First-principles data

* MoTaAlC (space group P63mc): PBEsol volume per atom 13.6 Å³/atom
* Au₅SiP (space group P4/mmm): HSE06 volume per atom 17.7 Å³/atom
* LaPd₂Ga₃ (space group P6/mmm): HSE06 volume per atom 18.4 Å³/atom; vs measured: volume = 18.29 Å³/atom (diffraction)
* marcasite-type nickel diselenide: PET-OMat-S (machine-learned potential) volume per atom 18.1 Å³/atom; vs measured: NiSe2 (Pa-3): volume = 17.67 Å³/atom (diffraction)
* ordered Sn₀.₅Si₀.₅Ge₂N₄ (space group Pm): PBEsol volume per atom 12.6 Å³/atom
* In3AlN2P2 (space group Amm2): MS1 volume per atom 18.9 Å³/atom
* TaTiSi₄ (space group Amm2): r2SCAN volume per atom 14.5 Å³/atom
* TiSTe (space group P-6m2): HSE06+D3(BJ) volume per atom 21.3 Å³/atom
* TiMnCoSn (space group F-43m): r2SCAN volume per atom 13.7 Å³/atom
* Li₂CaSiSe₄ (space group I-4): r2SCAN volume per atom 26.1 Å³/atom
* Ni₄TiGe₃ (space group Im-3m): mBEEF volume per atom 12.3 Å³/atom
* WS₃ (tungsten trisulfide) (space group Imma): GFN1-xTB (tight binding) volume per atom 19.4 Å³/atom
* ordered ZnS₀.₅Se₀.₂₅Te₀.₂₅ (space group P3m1): revTPSS volume per atom 22.4 Å³/atom
* ordered Zn₀.₂₅Cd₀.₇₅S (space group I-42m): MACE-MPA-0 (machine-learned potential) volume per atom 24.6 Å³/atom
* MgRh₂CuB (space group P4/mmm): r2SCAN volume per atom 13.0 Å³/atom
* ordered Ba₁.₅Sr₀.₅SnS₄ (space group C2): HISS volume per atom 29.5 Å³/atom